First-principles data

| compound | symmetry | case | measured | functional | remark | result |
|---|---|---|---|---|---|---|
| GaN(10-10) (initially clean) + 6.1 HCl(ads) per nm² | - | 0.99 nm² cell | - | r2SCAN+rVV10 | - | broken backbonds per supercell 0.0 |
| Rh(cyclo[CCHCHCHCH])(CO)2 adsorbed on Rh(111) precovered with 5.7 CO per nm² | - | 1.57 nm² cell | - | rev-vdW-DF2 | - | q_ads (Bader) -0.26 e; Δφ on adsorption -0.67 eV; top harmonic vibrational frequency of the adsorbed species 3113 cm⁻¹ |
| 2H-WS2 | - | Cu_{W} | - | HSE06 | less sure for a partly filled d or f shell; this method missed its lab check | ε(0/-1) − Ev 0.59 eV; Ec − ε(0/-1) 1.00 eV |
| amorphous InGaZnO4 of low density (5.24 g/cm³) | - | - | - | r²SCAN | a learned potential made the glass | ⟨d(In–O)⟩ 2.161 angstrom; ⟨d(Ga–O)⟩ 1.864 angstrom; ⟨d(Zn–O)⟩ 1.995 angstrom; average coordination number of In 5.18; average coordination number of Ga 4.11; average coordination number of Zn 4.03 |
| water-induced Si–O bond scission in aqueous Si(OSiH3)2(OH)-OSiH3 (a molecular model of SiO2) | - | 3 further explicit waters, in pure water, associative path | - | ωB97M-V/SMD//B3LYP-D4 | this method missed its lab check; in ωB97M-V/SMD it lies below a neighboring minimum, so is no barrier from that side | free energy of the hydrogen-transfer transition state TS2 with respect to the isolated reactants at 25 °C 77.4 kJ/mol; Gibbs free energy change at 25 °C from the isolated reactants to the third transition state (transfer of hydrogen) 74.6 kJ/mol |
| rutile-structured TiO2 | - | (110) film strained 50% of the way to the lattice of MoO2, space group Imma, the ideal rutile cell's axes a ≤ b, single domain at 0 K and fixed strain | - | PBEsol | the same calculation in r2SCAN+rVV10 missed its lab check; undoped rutile TiO2 comes out much too soft | orientationally averaged static dielectric constant 135; zero-frequency dielectric constant for E ⊥ film plane 124; static dielectric constant ε0 in the a direction 104; static relative permittivity along the b axis 104; static relative permittivity along the c axis 198 |
| aqueous cleavage of the Si-Cl bond of Si(OSiH3)(OH)2-Cl (a cluster model of SiO2 with leftover Cl) by water (helped by HF) | - | 3 further explicit waters, etchant at 1 mol/L, associative path | - | PBE0-D3(BJ)/SMD//B3LYP-D4 | this method missed its lab check; the change with temperature is unreliable | log10 of the pseudo-first-order Eyring rate constant per bond in s⁻¹ at 80 °C and 1 mol/L etchant 3.8 |
| AlH2(N(CH3)2) surface species on W(110) | - | - | - | rev-vdW-DF2 | - | nearest-neighbour Al_ads–W_surf distance 2.58 angstrom; nearest-neighbour N_ads–W_surf distance 2.37 angstrom; nearest-neighbour H_ads–W_surf distance 1.86 angstrom; Al–N bond length in the adsorbate 1.91 angstrom; C–N bond length in the adsorbate 1.48 angstrom; Al–H bond length in the adsorbate 1.78 angstrom |
| rearranged form of fluorinated β-Ga2O3(010), with terminal F and bridging F, after replacing 2.9 O per nm² by 2 F each | - | 1.37 nm² cell | - | rev-vdW-DF2//r2SCAN+rVV10 | a rebuilt layer, which a real surface needn't reach | vacuum level shift relative to the unmodified surface, referenced to the electrostatic potential deep in the slab -0.05 eV |
| the (010) surface of antipolar orthorhombic (Pbca) HfO2 | - | long axis a, with water at a chemical potential of -1.0 eV from a free molecule's energy at 0 K, lowest termination found | - | r2SCAN+rVV10 | not checked against measurements | water coverage 4.0 H2O per nm² |
| aqueous reaction with reactants SiH2F2 and H2O2 and products H2O and SiHF2(OH) | - | undissociated molecules at 1 mol/L in pure water, no explicit solvent | - | LC-ωPBE-D3(BJ)/SMD//B3LYP-D4 | checked against only a few measurements | G(products) − G(reactants) at 25 °C -454.0 kJ/mol |
| orthorhombic IrSi (011) | Pnma | outer planes as cut: Ir2/Ir2/Si2/Si2 at depths of 0.0/0.3/1.1/2.1 Å, axes: 5.6 × 3.3 × 6.3 Å | IrSi (Pnma): work function = 5.08 eV (photoemission in UHV) | rev-vdW-DF2 | not checked against measurements | E_vac − EF 5.33 eV |
| In2O3 in the amorphous phase | - | hydroxyl's O at an O vacancy holding two H (charge +2) | - | HSE06 ΔSCF on r2SCAN geometries | a learned potential made the glass; without the cell's charged background, about 0.2 eV higher per unit of positive charge | ΔEB(O 1s) relative to the O average in the defect-free film (mean of 4 sites) 2.15 eV; O 1s core-level binding energy shift relative to the O average in the defect-free film (minimum over 4 sites) 1.75 eV; highest of 4 site-resolved oxygen 1s binding-energy shifts, with the oxygen mean in the defect-free film taken as zero 2.68 eV |
| fcc Cu(100) roughened by a compact island of about half a monolayer of its own atoms | - | 102 Å² surface cell | - | LAK + Boltzmann transport | the same calculation in r2SCAN missed its lab check | complement of the specularity parameter, 1 - p (0 for specular scattering) 0.491; Δρ·d per surface, thick-film limit 5.60 μΩ cm nm |
| cubic Pt | Fm-3m | N_{i}, most stable site, N next to 4 Pt, N taken from N2 gas | - | PBEsol on rescaled r2SCAN geometries | the same calculation in r2SCAN missed its lab check on heats of solution; run without spin, though r2SCAN would give the crystal moments | solution energy E_sol excluding zero-point energy 2.00 eV; zero-point-corrected dissolution energy (zero-point term from r²SCAN) 2.05 eV |
| an In vacancy with added 3 H near the interface of amorphous Al2O3 on amorphous In3GaZn2O8 | - | 2.3 Å into the amorphous In3GaZn2O8 from interface 1 | - | HSE06 | one site in one model; the defect moves or rebonds away from this site; not checked against measurements | binding energy of 3 H relative to free atoms (positive = bound), in charge state +1 before and after 12.46 eV; energy required to remove 3 H as free atoms, with EF at the mid-gap of amorphous In3GaZn2O8 13.27 eV |
| gas-phase reaction NbCl4(SMe) → NbCl4 + SMe | - | - | - | PBE0-D3(BJ) | - | initial-state Nb-S bond length for the ligand that is lost 2.345 angstrom; total Wiberg-Mayer bond order to the leaving ligand 1.17; inverse compliance constant of the breaking bond 205 N/m; sum of Bader atomic charges over the leaving ligand in the reactant -0.28 e; vertical electronic dissociation energy (unrelaxed fragments) 289 kJ/mol |
| gaseous VO2⁻ | - | triplet, anion of: vanadium dioxide | - | r2SCAN-D4//ωB97X-D3(BJ) | the singlet is spin-contaminated, so the true gap is probably about twice this | Eel(S = 0) − Eel(S = 1) 0.35 eV |
| Σ35 (513)[11-2] symmetric tilt grain boundary in diamond-cubic Ge | - | - | - | PBEsol | not checked against measurements | work of separation (W_sep) 1.99 J/m^2 |
| N-doped amorphous In-Zn-O (one N_O, In:Zn = 5:1) | - | at an O site originally bonded to Zn at 1.97 Å, Zn at 2.01 Å, In at 2.16 Å, In at 2.18 Å | - | HISS | a learned potential made the glass; not checked against measurements, and a related check on crystals missed; one site in one model | Ec − ε(+1/-1) 0.64 eV; ε(+1/-1) − Ev 2.04 eV |
| the gas-phase dissociative ionization e⁻ + IrCl2Br → IrCl2 + Br⁺ + 2 e⁻ | - | - | - | r2SCAN-D4//ωB97X-D3(BJ) | not checked against measurements | 0 K thermochemical threshold energy 14.10 eV |
| amorphous oxide with a metal composition of In:Ga:Zn = 1:1:2 | - | O atom (bonded to 3 In and 1 Zn at 2.06 to 2.19 Å), defect-free, quenched sample 3 | - | r²SCAN | such values missed their lab check; a learned potential made the glass | ¹⁷O quadrupole coupling constant (C_Q) 1.34 MHz; quadrupolar asymmetry parameter ηQ 0.34 |
| isolated neutral Cr–Cr atom pair | - | lowest electronic state found, relative to the separate atoms | - | scalar-relativistic Hartree-Fock | not checked against measurements | pair potential V(r) at r = 1.1 Å 37.35 eV; pair potential V(r) at r = 1.2 Å 24.76 eV; pair potential V(r) at r = 1.3 Å 17.04 eV; pair potential V(r) at r = 1.4 Å 12.14 eV; pair potential V(r) at r = 1.5 Å 8.799 eV; pair potential V(r) at r = 1.6 Å 6.442 eV |
| the reaction Al(Me-amd)I* → AlI* + Me-amd* on Al/Ir-terminated IrAl(110) | - | Me-amd: N,N'-dimethylacetamidinate | - | harmonic transition-state theory on RPBE//rev-vdW-DF2 | DFT didn't follow the whole path | log10 of the forward rate constant in s⁻¹ at 200 °C 2.8; log10 of the forward rate constant in s⁻¹ at 300 °C 4.3; log10 of the forward rate constant in s⁻¹ at 400 °C 5.3; log10 of the backward rate constant in site⁻¹ s⁻¹ at 300 °C and unit coverages 12.3 |